## CuInBi [P6_3mc]
AM05 results
volume: 23.3 Å³/atom

## Zn8SSe7 [P3m1]
Stillinger-Weber (force field) results
volume: 22.4 Å³/atom

## InGa2P3 [Imm2]
PET-OMAD-S (machine-learned potential) results
volume: 21.8 Å³/atom

## Cu3AsS4 [Pmn2_1]
HSE12s results
volume: 18.6 Å³/atom
experiment: volume = 18.27 Å³/atom (diffraction)

## TaCu2 [I4/mmm]
HSEsol results
volume: 13.6 Å³/atom

## chalcopyrite-ordered Ga2AsSb
SCAN+rVV10 results
volume: 25.3 Å³/atom

## CuAu-ordered GaAlN2, under 12 GPa pressure
PET-OMAD-S (machine-learned potential) results
volume: 10.3 Å³/atom

## FePb [P6/mmm]
LDA results
volume: 18.1 Å³/atom

## Ti3InN [Pm-3m]
GGA-PBEsol results
volume: 14.3 Å³/atom

## Ca2NbO4 [I4/mmm]
MACE-MPA-0 (machine-learned potential) results
volume: 14.0 Å³/atom

## Sr2NiZnN [P4/mmm]
GGA-PBEsol results
volume: 20.4 Å³/atom

## α-N [Pa-3]
HSE06+D3 results
volume: 21.3 Å³/atom

## AlTe [R-3m], biaxial ε∥ = +0.75%, (0001) plane
PBEsol+D3 results
volume: 30.2 Å³/atom

## CsTaOI3Br [P1]
HSE06+D3(BJ) results
volume: 31.9 Å³/atom

## Sn2HfSiS2Se6 [Cm]
rVV10 results
volume: 25.2 Å³/atom

## Ga4BP4Sb [R3m], at 12 GPa
GGA-PBEsol results
volume: 17.6 Å³/atom

## Rb2LiIrI2Br4 [C2/m]
PET-OMAD-S (machine-learned potential) results
volume: 32.2 Å³/atom

## Ti5Mo [P4/mmm]
BLYP results
volume: 17.4 Å³/atom

## SnSiGe2 [R3m], under 0.5 GPa pressure
GGA-PBEsol results
volume: 24.5 Å³/atom

## MnFePt2 [I-4m2]
r²SCAN results
volume: 14.4 Å³/atom

## Zr3TiO8 [P-43m]
LDA results
volume: 10.5 Å³/atom

## Mg2YZn3 [P4/mmm]
r2SCAN+SOC results
volume: 18.9 Å³/atom

## Y3Ag4InO8 [R-3m]
GGA-PBEsol results
volume: 15.8 Å³/atom

## Ga [R-3m]
vdW-DF3-opt2 results
volume: 22.2 Å³/atom
experiment: Ga (Cmcm): volume = 18.63 Å³/atom (220 K, diffraction)